First-principles data

PBEsol+D3(BJ) predicts that a neutral Zn monovacancy (4-fold site) in tetragonal MgLa₂Zn₃Al₄ in P-4m2, #115 (30-atom supercell, referenced to the pure elements) (remark: doubtful: it includes the strain energy of another functional's geometry) has a formation energy of 2.42 eV.

DFT-PBEsol predicts that hexagonal MgZnSe₂ in P-6m2, #187 has a theoretical band gap of 0.00 eV.

DFT-r2SCAN predicts that a neutral I vacancy (next to 6 Cs) in Cs3MnI5 in I4/mcm (36-atom cell) has a net spin moment of the cell of 19 μB and a largest spin moment on one atom of 4.374 μB.

SevenNet-0 (machine-learned potential) predicts that CaNbO3 in Pnma has a formation energy of -2.77 eV per atom.

TPSS predicts that spinel CdAl₂O₄ (remark: doubtful: it includes the strain energy of another functional's geometry) has a formation energy of -2.52 eV per atom. Experiment gives it a formation enthalpy of -1917 kJ/mol (298 K, Kubaschewski's thermochemical tables).

PET-OMat-S (machine-learned potential) predicts that the (0001) surface of hexagonal TaCo₃ in P6₃/mmc, #194 (10.3-Å-thick slab) has a surface energy of 2.36 J/m².

MS1 predicts that a Ru-for-In substitution in cubic Pd₃In in Pm-3m, #221 (1 of 8 replaced) (remark: doubtful: the run may have ended in a false, metastable or unconverged electronic or spin state) has a density of states within about 0.4 eV of the Fermi level of 0.777 states/eV per atom, a net spin moment of the cell of 0.002 μB and a largest spin moment on one atom of 0.001 μB.

DFT-r2SCAN predicts that the (11-20) surface of trigonal ZnHfN₂ in P3m1, #156 (9.7-Å-thick slab) has a theoretical smallest direct gap of 2.524 eV.

DFT-r2SCAN gives the (110) surface of tetragonal Ta₂VMo₃ in P4/mmm, #123 (8.9-Å-thick slab) a work function of 4.64 eV.

DFT-r2SCAN gives a neutral O monovacancy (5-fold site) in tetragonal Na₄TcO₅ in I4, #79 (30-atom supercell) a mean outward shift of the defect site's first shell of neighbours of 0.210 Å and a largest shift of a host atom of 0.210 Å.

DFT-HSE06 gives an In-for-Pb substitution in orthorhombic BaPbHf₂O₆ in Amm2, #38 (1 of 4 replaced) a theoretical widest gap near the Fermi level of 1.710 eV, a theoretical gap between filled and empty levels of 1.576 eV, a net spin moment of the cell of 1 μB and a largest spin moment on one atom of 0.237 μB.

DFT-HSE06 predicts that Sc substituting for Y (next to 12 Cu, 1 Ga and 3 Y) in Y3Cu8Ga in Cm (1 in 9) has a density of states within about 0.4 eV of the Fermi level of 0.426 states/eV per atom.

DFT-r2SCAN gives monoclinic Ba₂H₂BrCl₃ in Pm, #6 (remark: doubtful) a hole mass (harmonic mean over directions) of 1.587 m_e.

DFT-PBEsol gives a neutral Pd monovacancy (next to 2 Fe, 8 Pd and 2 Ti) in hexagonal Ti₃FePd₁₂ in P-6m2, #187 (48-atom supercell) a mean outward shift of the defect site's first shell of neighbours of -0.043 Å and a largest shift of a host atom of 0.083 Å.

DFT-PBEsol gives rhombohedral Cd₅SSeTe₃ in R3m, #160 (remark: doubtful: the gap is so narrow that the bands may be crossed or inverted) a theoretical band gap of 0.12 eV.

DFT-PBEsol gives the (001) surface of tetragonal Ag₄SnSe₅ in I4/m, #87 (5.5-Å-thick slab) a surface energy of 0.33 J/m².